HSE run on Zn2(NH2)F3 in No. 5 finished: average volume per atom = 15.3 Å³ per atom
r2SCAN+rVV10 run on zinc-blende beryllium selenide in No. 216 finished: average volume per atom = 17.1 Å³ per atom
r²SCAN run on BiO2 in C2/c finished: average volume per atom = 14.2 Å³ per atom [expt.: BiO2 (P21/m): volume 23.80 Å³/atom (298 K, diffraction)]
r²SCAN run on Ce2AsO2 in No. 139 finished: average volume per atom = 18.6 Å³ per atom